Formula	Space group	Case	Method	Result	measured
Mn$_{15}$Ni$_{16}$Sn(311) surface	Fm$\bar{3}$m, no. 225	-	DFT-r2SCAN	surface energy 2.11 J m⁻²	-
Hf4BC3	Pm-3m	-	DFT-r2SCAN	calculated density 12.32 g/cm3; energy relative to the most stable decomposition products 139 meV atom⁻¹; cohesive energy 7.77 eV/atom; total density of states (TDOS) at E$_{F}$ 0.24 per eV per atom	-
anti-bixbyite Cd$_{3}$N$_{2}$	-	no spin	DFT-r2SCAN	formation energy 0.42 eV/atom	Cd3N2 (Sc2O3 type, Ia-3): formation enthalpy 0.335 eV/atom (298 K)
Mn3Sn2Ge	P6/mmm	double counting: fixed, kelvin: 600	r2SCAN+DMFT at 600 K with a fixed double counting, paramagnetic	PM-state E$_{gap}$ (DMFT) 0.0 eV; largest PM-state long-lived site magnetic moment along one axis calculated with DMFT 2.28 Bohr magnetons; maximum DMFT instantaneous local moment √⟨m_z²⟩ 2.82 Bohr magnetons	-
Zr$_{3}$Cu$_{4}$Ge$_{2}$	P$\bar{6}$2m, no. 189	-	r2SCAN+rVV10	mean atomic volume 15.7 Å³ per atom	-
Cu2GeTeSe2	Imm2	(112) surface	r2SCAN+rVV10	surface energy 0.55 J m⁻²	-
ordered CdTe$_{0.875}$S$_{0.125}$	F$\bar{4}$3m, no. 216	-	HSE06 with spin-orbit coupling where it matters, averaged at 300 K, over all directions	average hole effective mass (HSE06) 0.54 m0	-
TbP3S6	P21/m	-	r2SCAN+rVV10	mean atomic volume 21.8 Å³ per atom	-
NdRhGe(101) surface	Pnma, no. 62	-	DFT-r2SCAN	energy of adsorption of H$_{2}$O (r²SCAN meta-GGA) -0.93 eV; energy of adsorption of NH$_{3}$ (r²SCAN meta-GGA) -0.79 eV; ΔE$_{ad}$(H$_{2}$O) − ΔE$_{ad}$(NH$_{3}$) from DFT with r²SCAN -0.138 eV	-
Hf2PSe2	R-3m	(0001) surface	the study of adsorption in HSE06+D4 (starting from r2SCAN's structures)	ΔE$_{ads}$ of H (HSE06-D4) 1.11 eV	-
BaMgSi	Pnma, no. 62	-	r2SCAN+rVV10	calculated density 3.83 g/cm3; energy relative to the most stable decomposition products 50 meV atom⁻¹; cohesive energy 3.39 eV/atom	BaMgSi (anti-PbFCl type, P4/nmm): density 3.81 g/cm³ (directly measured density)
ZrGeTe$_{4}$	Cmc2$_{1}$, no. 36	-	r2SCAN+rVV10	calculated band-gap energy 0.46 eV	optical gap 0.5 eV (roughly, an indirect gap, at room temperature, from a Tauc plot, on bulk flakes)
LiIn$_{5}$Te$_{8}$	P$\bar{4}$2m, no. 111	-	r2SCAN+rVV10	net magnetic moment μ 0.00 μB per atom	-
WAs2Te2O10	C2/c	-	r2SCAN+rVV10	calculated density 6.24 g/cm3; energy relative to the most stable decomposition products 115 meV atom⁻¹; cohesive energy 4.59 eV/atom	-
In$_{3}$Se$_{2}$	R$\bar{3}$m, no. 166	-	r2SCAN+rVV10	modulus of rigidity (G) 21 GPa; Young's modulus of elasticity 54 GPa	-
LaBi3Te6	P21/m	-	r2SCAN+rVV10	calculated density 7.11 g/cm3; energy relative to the most stable decomposition products 27 meV atom⁻¹; cohesive energy 3.31 eV/atom	-
Zr$_{3}$ZnO(130) surface	Cmcm, no. 63	-	the study of adsorption in HSE06+D4 (starting from r2SCAN's structures)	ΔE$_{ads}$ of H (HSE06-D4) -1.30 eV	-
Ca$_{8}$BiIn$_{15}$O$_{32}$	R$\bar{3}$m, no. 166	no spin	r2SCANh	calculated density 5.72 g/cm3	-
Ag$_{2}$MgSiSe$_{4}$	I$\bar{4}$2m, no. 121	-	DFT-HSE06	net magnetic moment μ 0.00 μB per atom	-
BaMgNi(001) surface	P2$_{1}$/m, no. 11	-	RPA, on RPBE's structures	ΔE$_{ads}$ of CO at the RPA level -0.49 eV	-
NbAu$_{2}$(10$\bar{1}$1) surface	P6/mmm, no. 191	-	DFT-r2SCAN	surface energy 1.67 J m⁻²	-
2H Cu$_{3}$Al martensite	-	-	DFT-r2SCAN	K$_{0}$ 152 GPa	-
orthorhombic perovskite GdGaO$_{3}$	-	temperature: 1600	PET-OMat, by classical dynamics at 300 K	linear thermal expansivity at room temperature by molecular dynamics using a universal machine-learned force field 12.5 10⁻⁶/K	-
Y$_{2}$Pt$_{4}$Ga$_{3}$(131) surface	Cmce, no. 64	-	DFT-r2SCAN	surface energy 1.38 J m⁻²	-